Calculated properties

formula & symmetry & system & experiment & method & remark & result \\
\hline
FrRbAg₂Te₂ & C2/m & - & - & SG4 & - & calculated band gap 0.42 eV \\
GeSi₅ & Imm2 & - & - & DFT (LDA) & doubtful: it includes the strain energy of another functional's geometry & formation energy per atom 0.01 eV/atom \\
Cd₄Co & I4/m & - & - & DFT-HSE06 & - & electronic DOS in a window of about ±0.2 eV centered on the Fermi energy 0.251 states/eV per atom \\
Co₂SbAsS₂ & P2₁ & uniaxial [001] strain of +2% & - & DFT-HSE06 & - & calculated Eg (direct) 1.796 eV; E_strain 5.419 meV/atom; axial stress under uniaxial loading (tensile positive) 5.543 GPa \\
Ba₂GaVO₆ & Fm3̄m & - & - & DFT (LDA) & - & CBM effective mass 1.49 m_0 \\
Bi2O2S & Pnnm & at 4 GPa & Bi2O2S (Pnnm): a = 3.874 Å (X-ray diffraction, on the paper's own axes) & DFT-r2SCAN & - & a-axis length 3.797 angstrom; unit cell dimension b 11.82 angstrom; unit-cell parameter c 3.797 angstrom; volumetric mass density 9.399 g/cm^3; mean nearest-neighbor separation 2.460 angstrom; shortest S–X distance (X in the first shell) 3.163 angstrom \\
Fe₂NiGa inverse Heusler alloy & - & - & - & DFT (LDA) & - & lowest zone-center optical phonon frequency (negative if imaginary) 217.1 cm^-1 \\
BaHfSb₂O₈ & C2/m & - & - & DFT-PBEsol & without LO-TO splitting & highest phonon wavenumber at q = 0 (without LO–TO splitting) 832 cm^-1 \\
Mn₃Si₄ & I4/mmm & - & - & DFT-r2SCAN & - & average volume per atom 10.8 Å³ per atom \\
MgZn5Te2Se4 & Cm & - & - & DFT (LDA) & - & CBM effective mass 0.09 m_0 \\
Ba₂Ag & I4/mmm & - & - & DFT-PBEsol & - & bulk elastic modulus 17 GPa \\
HgInPTe & R3m & under biaxial strain of -1.5% in the (101̄0) plane & - & PET-MAD-S 1.6 (machine-learned potential) & - & E_strain 3.738 meV/atom; average in-plane normal stress (+ tensile, − compressive) -1.376 GPa \\